DFT results

CuCdAlTe₃ (Cm, no. 8); HSE06; calculated bandgap energy: 1.52 eV
Fe3Al2Si3 (P-1); HSE06; calculated bandgap energy: 1.00 eV; vs expt.: band gap 0.18 eV (polycrystal, Arrhenius plot of resistivity)
ErPbH (P-6m2, no. 187); HSE06 (remark: 4f levels left out); calculated bandgap energy: 0.00 eV
Rb₃BAs₂ (C2/c, no. 15); HSE06; calculated bandgap energy: 1.97 eV
Li₂SnF₆ (P-31m, no. 162); HSE06; calculated bandgap energy: 7.83 eV
SrAu₃Si (P4/nmm, no. 129); r²SCAN; calculated bandgap energy: 0.00 eV
chalcopyrite CdSiAs₂ (I-42d, no. 122); HSE06+D3; calculated bandgap energy: 1.69 eV; vs expt.: band gap 1.55 eV (chalcopyrite, at Γ)
V₂PtC (P6₃/mmc, no. 194); r²SCAN; calculated bandgap energy: 0.00 eV
Hg₂CdTe₂Se (Imm2, no. 44); HSE06; calculated bandgap energy: 0.31 eV
face-centered cubic Rh; r²SCAN; calculated bandgap energy: 0.00 eV; vs expt.: band gap 0 eV (a metal, no gap)
CaBeSi2As4 (I-4); HSE06; calculated bandgap energy: 1.53 eV
TiCoSi (Pnma, no. 62); r²SCAN; calculated bandgap energy: 0.00 eV
Sr₂LuOsO₆ (P2₁/c, no. 14); HSE06; calculated bandgap energy: 2.13 eV
PbLa₂Br₂ (P-3m1, no. 164); HSE06; calculated bandgap energy: 0.48 eV
Li₃SbO₄ (P2/c, no. 13); HSE06; calculated bandgap energy: 5.15 eV
GeSiSe₃ (C2/m, no. 12); optB86b-vdW; calculated bandgap energy: 0.61 eV